Computed values

BaSi$_4$O$_9$ (C2, no. 5) by evGW@r²SCAN -> calculated electronic band gap 7.77 eV
MgHgS2 (R-3m), at 6 GPa by QSGW -> calculated electronic band gap 2.84 eV
TaAgCl$_6$ (R$\bar{3}$, no. 148), +1.5% isotropic strain within the (0001) plane by r²SCAN -> calculated electronic band gap 2.28 eV
Al$_3$Au$_4$ (I4/mmm, no. 139), +5.4% shear, axes [110] and [001] by HISS -> calculated electronic band gap 0.00 eV
Cr$_2$LaSi$_2$C (P4/mmm, no. 123), under uniaxial strain of +1% in the [001] direction by r²SCAN -> calculated electronic band gap 0.00 eV
Mo$_2$Ta$_2$CN (Imm2, no. 44) by HSE12s -> calculated electronic band gap 0.00 eV
scandium niobate (Pnc2, no. 30) by GW (G0W0@HSE06) -> calculated electronic band gap 5.62 eV [lab value: ScNbO4 (monoclinic wolframite-type, P2/c): band gap = 4.8 eV (powder, UV-vis diffuse reflectance)]
WTa$_3$O$_6$ (R3, no. 146) by HSE12 -> calculated electronic band gap 0.00 eV
bismuth orthovanadate (C2/m, no. 12) by HSE06 -> calculated electronic band gap 3.85 eV
Ag$_4$Si (Cmmm, no. 65) by HSE06 -> calculated electronic band gap 0.00 eV
CaYPd4Ga2 (P-6m2) by HSE06 -> calculated electronic band gap 0.00 eV
tetragonal germanium oxide, +1.8% shear, axes [001] and [100] by LDA (remark: doubtful: the cell may not be fully relaxed) -> calculated electronic band gap 1.73 eV [lab value: unstrained GeO2 (rutile, P42/mnm): band gap = 4.68 eV (10 K, optical absorption)]
AlMn$_3$V$_2$ (Cmmm, no. 65), under uniaxial strain of -0.8% in the [100] direction by PBEsol+DMFT -> calculated electronic band gap 0.00 eV
kesterite-type CZTSe, at 6 GPa by GW (G0W0@r²SCAN) -> calculated electronic band gap 0.50 eV [lab value: Cu2ZnSnSe4 (I-4) at ambient pressure: band gap = 1.0 eV]
Ga$_2$Sc$_4$N (I4/mmm, no. 139) by r²SCAN -> calculated electronic band gap 0.00 eV
ScGaAl2N4 (P3m1), +0.5% uniaxial strain along [0001] by r²SCAN0 -> calculated electronic band gap 5.03 eV
Ga$_2$Ni$_2$RuCuMo$_2$ (C222, no. 21) by PBEsol+DMFT -> calculated electronic band gap 0.00 eV
CuBaBSe$_3$ (C2/m, no. 12), at 4 GPa by DD-r²SCANH -> calculated electronic band gap 1.69 eV
MoZrSiGe (Pmm2, no. 25) by HSE06 -> calculated electronic band gap 0.00 eV
Ga$_2$MoTa$_3$C$_2$ (P3m1, no. 156) by HSE06 -> calculated electronic band gap 0.00 eV
Lu$_2$C$_3$N$_6$ (R32, no. 155) by PBEsol -> calculated electronic band gap 3.61 eV
VRuTa$_3$N$_5$ (P3m1, no. 156) by LDA -> calculated electronic band gap 0.00 eV
w-BN (P63mc), +1.2% uniaxial strain along [11-20] by HSE06 -> calculated electronic band gap 6.53 eV [lab value: unstrained BN (hexagonal (α-BN), P63/mmc): band gap = 6.0 eV (approximate)]
Ru$_3$Nb$_2$Mg (P4/mmm, no. 123) by HISS -> calculated electronic band gap 0.00 eV